GGA-PBEsol run on LiN₃ (No. 12) (remark: without LO-TO splitting) finished: highest optical phonon frequency at Γ = 2235 cm^-1; vs expt.: highest zone-centre phonon 2092 cm⁻¹ (infrared-active asymmetric azide stretch)
MACE-MPA-0 (machine-learned potential) run on ZrNbAlC (No. 186) (remark: without LO-TO splitting) finished: highest optical phonon frequency at Γ = 509 cm^-1
r2SCAN meta-GGA run on ordered SnSe₀.₇₅Te₀.₂₅ (No. 166), -0.75% (0001) biaxial strain finished: lowest zone-centre optic mode frequency (negative when imaginary) = -49.93 cm^-1
GGA-PBEsol run on ordered W₀.₅Mo₀.₅Pt (No. 123), same cell size and shape as WMoRh₂ finished: mean nearest-neighbor separation = 2.721 Å, mean distance between the platinum site and the 12 closest atoms = 2.729 Å
r2SCAN meta-GGA run on CaHfN₂ (No. 129) finished: ε∞ (isotropic average) = 5.997, n∞ (orientational average) = 2.449, lowest zone-centre optic mode frequency (negative when imaginary) = 10.37 cm^-1
HSE06+D3(BJ) run on PdNiTe₄ (No. 10) finished: elastic Debye temperature θD = 255.2 K
GGA-PBEsol run on WCo₂Al₃ (No. 123) finished: lowest zone-centre optic mode frequency (negative when imaginary) = 99.05 cm^-1
GGA-PBEsol run on Ge₂Sn₂S₃Se (No. 6) finished: density = 5.231 g/cm³, mean nearest-neighbor separation = 2.640 Å, lattice parameter a = 6.860 Å, b-axis length = 3.936 Å, unit cell dimension c = 6.932 Å, conventional unit cell angle β = 108.9 deg
r2SCAN+D4 run on GaAl₃P₃Sb (No. 25) (remark: doubtful) finished: directional harmonic mean hole mass ⟨1/mh*⟩⁻¹ = 0.368 mₑ
GGA-PBEsol run on BaPd₂Au (No. 166) finished: ρ0λ averaged over transport directions = 15.99 10⁻¹⁶ Ω m², bulk resistivity × MFP, basal plane = 11.73 10⁻¹⁶ Ω m², ρλ along the c-axis = 58.05 10⁻¹⁶ Ω m², Poisson's ratio (Voigt–Reuss–Hill average) = 0.323
WC run on Ca₂MgTe₃ (No. 164) finished: formation enthalpy = -1.38 eV per atom
HSE06 hybrid DFT run on HfPdNiCu (No. 47) finished: DOS within ~0.2 eV of EF = 0.452 states/eV per atom, mean Fermi speed = 4.630 10⁵ m/s